DFT results

[PW91] Rb2PdAgF6 (I4/mmm, #139), -2% uniaxial strain along [001]: atomic volume = 17.0 Å³ per atom
[DFT (LDA)] InGaPAs (R3m), -1.5% biaxial strain in the (0001) plane: atomic volume = 22.9 Å³ per atom
[DFT (LDA)] cubic PbTiO3 (Pm-3m, #221): atomic volume = 11.8 Å³ per atom [lab value: PbTiO3 (P4mm): volume = 12.68 Å³/atom (298 K, diffraction)]
[PET-OMAD-S (machine-learned potential)] TiSi (Cmmm, #65), -2% uniaxial strain along [001]: atomic volume = 14.0 Å³ per atom
[SevenNet-l3i5 (machine-learned potential)] CoIrCuAl (I-4m2): atomic volume = 12.7 Å³ per atom
[rVV10] AlBAs2 (P-3m1): atomic volume = 16.6 Å³ per atom
[DFT (PBE)] Ta3Al5 (Pmmm), -2% biaxial strain in the (001) plane: atomic volume = 16.0 Å³ per atom
[DFT (PBE)] YNbO2Se2 (P-4m2): atomic volume = 19.2 Å³ per atom
[EAM (force field)] fcc Mo: atomic volume = 17.5 Å³ per atom [lab value: Mo (Im-3m): volume = 15.59 Å³/atom (diffraction)]
[DFT (PBEsol)] TiSiO4 (Pmc21, #26): atomic volume = 18.7 Å³ per atom
[DFT (PBE)] Zn3InAlO6 (R3m, #160), +2% biaxial strain in the (0001) plane: atomic volume = 12.2 Å³ per atom
[PET-OMat-S (machine-learned potential)] MoSiC2 (P3m1, #156): atomic volume = 11.6 Å³ per atom
[DFT (PBE)] ZnHfSi2O7 (C2, #5): atomic volume = 11.8 Å³ per atom
[PET-MAD-S 1.6 (machine-learned potential)] Al3As2Sb (P3m1, #156), +0.75% uniaxial strain along [0001]: atomic volume = 25.1 Å³ per atom
[DFT (PBEsol)] Na3B2Ta2NbO12 (Amm2, #38): atomic volume = 12.7 Å³ per atom
[LAK] KPbCl3 (Pm-3m): atomic volume = 36.9 Å³ per atom
[DFT (PBE)] Sc2InGaO6 (P-3m1, #164), -0.75% uniaxial strain along [0001]: atomic volume = 12.6 Å³ per atom
[DFT (PBEsol)] ZrTiSi2 (P21/m, #11): atomic volume = 16.0 Å³ per atom
[PET-MAD-S 1.6 (machine-learned potential)] Mo2Ru2CP3 (P3m1): atomic volume = 13.1 Å³ per atom
[PET-OMat-S (machine-learned potential)] NiFe (R-3m, #166): atomic volume = 11.2 Å³ per atom [lab value: NiFe (P4/mmm): volume = 11.49 Å³/atom (diffraction)]
[MACE-MPA-0 (machine-learned potential)] NiCoIn (P63/mmc): atomic volume = 14.1 Å³ per atom
[DFT (PBE)] InGaN2 (P3m1, #156), at 6 GPa: atomic volume = 13.4 Å³ per atom
[DFT (PBEsol)] RuCo3NiSi10 (Cm, #8): atomic volume = 13.0 Å³ per atom
[r2SCAN+D3(BJ)-ATM+SOC] HgMgTe2 (R3m): atomic volume = 33.9 Å³ per atom
[DFT (PBEsol)] Zn4Se3Te (Cm, #8): atomic volume = 23.8 Å³ per atom
[WC] ZrNbCN (P4/mmm, #123): atomic volume = 11.6 Å³ per atom
[PET-OMat-S (machine-learned potential)] BaBiO2Cl (Cmcm), +1% biaxial strain in the (001) plane: atomic volume = 23.6 Å³ per atom
[DFT (r2SCAN)] TaNb2N3 (C2/m, #12): atomic volume = 10.7 Å³ per atom
[PET-OMat-S (machine-learned potential)] Mn6InSn (P-6m2) (remark: not the ground state): atomic volume = 14.1 Å³ per atom
[DFT (r2SCAN)] α-B (R-3m), +1.5% uniaxial strain along [1-100]: atomic volume = 7.3 Å³ per atom [lab value: unstrained B (R-3m): volume = 7.32 Å³/atom (diffraction)]
[LAK] fluorite-type CoSi2 (Fm-3m, #225), at 10 GPa: atomic volume = 12.1 Å³ per atom [lab value: CoSi2 (Fm-3m) at ambient pressure: volume = 12.87 Å³/atom (diffraction)]
[DFT (r2SCAN)] cubic AlP, +1.2% uniaxial strain along [110]: atomic volume = 20.7 Å³ per atom